formula & symmetry & system & experiment & method & remark & result \\
\hline
TiNbO4 & Pmn2_1, no. 31 & - & - & SevenNet-l3i5 (machine-learned potential) & - & volume 11 Å³ per atom \\
KFeSe2 & C2/c, no. 15 & neutral vacancy on the K sublattice, supercell of 32 atoms & - & DFT (r2SCAN) & doubtful & net spin moment of the cell 0.094 μB; largest spin moment on one atom 3.304 μB \\
CaBi2(001) surface & Cmcm, no. 63 & 11.3 Å thick & - & r2SCAN+D3(BJ) & - & density of states within about 0.2 eV of the Fermi level 0.562 states/eV per atom \\
ordered In0.6Ga0.4P(100) surface & I-4m2, no. 119 & 6.1 Å thick & - & DFT (r2SCAN) & - & electron affinity 4.7 eV \\
Ca2Ti2MnO8(110) surface & C2/m, no. 12 & 10.4 Å thick & - & DFT-PBEsol & - & ionization potential 5.4 eV \\
PbO & Pmn2_1, no. 31 & ultrathin sheet, 2-layer & - & r2SCAN+rVV10 & - & ionization potential 4.9 eV \\
HfTiS4 & Pc & (010) surface, 18.6 Å film & - & DFT (r2SCAN) & - & ionization potential 6.2 eV \\
δ′-NbN(10-10) surface & - & 7.7 Å thick & NbN (phase not stated): work function = 3.92 eV & DFT-PBEsol & - & work function 3.7 eV \\
millerite (NiS) & R3m, no. 160 & (11-20) surface plane, 4.7 Å thick & - & DFT (LDA) & - & surface energy 1.1 J/m² \\
NiCuAl(110) surface & I4mm, no. 107 & 10.3 Å thick & - & DFT-PBEsol & - & work function 4.9 eV \\
In2AlP3(10-10) surface & P-3m1, no. 164 & 13.0 Å thick & - & DFT-PBEsol & - & surface energy 0.8 J/m² \\
CoFe & P2/c, no. 13 & - & CoFe (Pm-3m): ordered moment = 2.8 μB (for Fe, ordered alloy, approximate, neutron diffraction and magnetization) & DFT (r2SCAN) & - & density of states within about 0.2 eV of the Fermi level 0.577 states/eV per atom; spin polarisation near the Fermi level -54.56 %; largest spin moment on one atom 2.788 μB \\
ordered Ge0.75Si0.25O2 & C2/m, no. 12 & - & - & rigid-ion Morse (force field) & - & volume 9 Å³ per atom \\
A15 Nb3Sn & Pm-3n, no. 223 & - & NbSn0.3333 (alloy, Pm-3n): formation enthalpy = -21.59 kJ/mol, or -0.1678 eV/atom (298 K, Knudsen effusion mass spectrometry at high temperature) & DFT-PBE & - & formation energy -0.2 eV per atom \\
MoSeTe & R3m, no. 160 & ultrathin sheet, 1L & - & DFT (r2SCAN) & - & hole mass (harmonic mean over directions) 0.757 m_e \\
AuCu2Al(110) surface & Pmmm, no. 47 & 6.6 Å thick & - & vdW-DF2 & - & work function 4.7 eV \\
CaMg2Bi2 & P-3m1 & (0001) surface, 22.8 Å film & - & DFT-PBE & - & ionization potential 3.7 eV \\
HfSiO4 & Pmn21 & (100) surface, 6.0 Å film & - & revPBE & - & electron affinity 2.8 eV \\
cubic CsSrCl3 & - & - & - & DFT-PBEsol & - & volume 35 Å³ per atom \\
Cu4OSe & P-43m & Br substituting for Se, 1 in 4 & - & DFT-PBEsol & - & substitution energy 1.8 eV \\
BiSbSeTe2 & - & neutral vacancy on the Sb sublattice (next to 6 Te) in a sheet, supercell of 20 atoms & - & DFT-PBE & - & height between the outermost atoms 7.394 Å; mean outward shift of the defect site's first shell of neighbours -0.453 Å; largest shift of a host atom 2.433 Å \\
Cd4Se3S & Pm-3m & - & - & DFT-PBE & - & density of states within about 0.4 eV of the Fermi level 0.148 states/eV per atom \\
CoAg3 & Pm-3m, no. 221 & - & - & DFT (LDA) & - & largest spin moment on one atom 1.510 μB \\
TaSiC2 & P3m1, no. 156 & neutral vacancy on the Si sublattice (site 1 of 3), supercell size: 36 atoms, reference: pure elements & - & rVV10 & doubtful: it includes the strain energy of another functional's geometry & formation energy 3.0 eV \\